First-principles data

Lu2ZrIn (space group P4/mmm)
functional: HISS
K$_0$: 69 GPa

CdMg$_2$Pd$_9$ (space group P$\bar{3}$m1)
functional: PBEsol
electronic density of states near the Fermi level (within about 0.4 eV): 0.842 states/eV per atom
Voigt–Reuss–Hill shear modulus: 46.40 GPa
Young's modulus (Voigt–Reuss–Hill average): 126.7 GPa
second-order elastic constant C$_{11}$: 236.2 GPa
second-order elastic constant C$_{12}$: 125.1 GPa
second-order elastic constant C$_{13}$: 110.7 GPa

In2GeTe (space group I-42d), -1.6% biaxial strain in the (001) plane
functional: SG4
atomic volume: 31.7 Å^3/atom

KAlSe2 (space group R-3m)
functional: PBEsol
second-order elastic constant C$_{13}$: 23.05 GPa
second-order elastic constant C$_{33}$: 88.31 GPa
second-order elastic constant C$_{44}$: 25.94 GPa
Hill-averaged Poisson ratio: 0.253
polycrystalline longitudinal sound velocity: 4.633 km s⁻¹
aggregate shear-wave velocity V$_S$: 2.665 km s⁻¹

ilmenite-type MnNiO$_3$, under biaxial strain of -1% in the (0001) plane
functional: r²SCAN
calculated E$_g$: 1.80 eV
lab value: MnNiO3 (rhombohedral, R-3): band gap 2.2 eV (nanostructure, UV-visible absorption)

MgSc$_2$Zr (space group P4/mmm)
functional: PBEsol
remark: without LO-TO splitting
maximum zone-center phonon frequency (no LO-TO splitting): 242 cm^-1

AlAsB$_3$N$_3$ (space group Cm), lattice fixed to that of AlB$_3$N$_3$P
functional: PBEsol
electronic density of states near the Fermi level (within about 0.2 eV): 0.159 states/eV per atom

SiN2 (space group Pa-3), +2% uniaxial strain along [111]
functional: N12
low-frequency dielectric constant: 11.5